Crystal  Space group  System  lab value  Method  Remark  Result
CaMg₃H₄N₄  P2  -  -  PET-OMat-S (machine-learned potential)  -  bulk modulus K 72 GPa
TiNbVW  F4̄3m  (001) biaxial strain, ε = +1.5%  -  vdW-DF3-opt2  -  DOS within ~0.2 eV of EF 1.678 states/eV per atom; average band velocity magnitude at EF 3.777 10⁵ m/s; energy difference ΔE with respect to the unstrained lattice 5.000 meV per atom; average of the two in-plane principal stresses (tension taken as positive) 3.478 GPa
CdZn3O4  P-4m2  -  -  BLYP  -  enthalpy of formation -1.6 eV/atom
MgCdTeS  Pm  -  -  r2SCAN  -  volumetric mass density 4.183 g/cm³; average nearest-neighbor distance 2.573 Å; lattice parameter a 7.367 Å; unit-cell parameter b 4.480 Å; lattice constant c 7.509 Å; conventional unit cell angle β 108.3 deg
gamma-GaSe  R3m  +0.8% axial strain in the [112̄0] direction  unstrained GaSe (P63/mmc): volume = 24.24 Å³/atom (diffraction)  HSE06+D3  -  volume per atom 25 Å3/atom
TiCr₅  C2/m  ε_biax = -2.4% in the (010) plane, all other strains zero  -  MACE-MPA-0 (machine-learned potential)  without LO-TO splitting  ω_max(Γ) 322 cm-1
AgInGeTe2S2  C2  -  -  r2SCAN  -  static k value 11
LuRu  Pm-3m  -  -  PBEsol  -  enthalpy of formation -0.4 eV/atom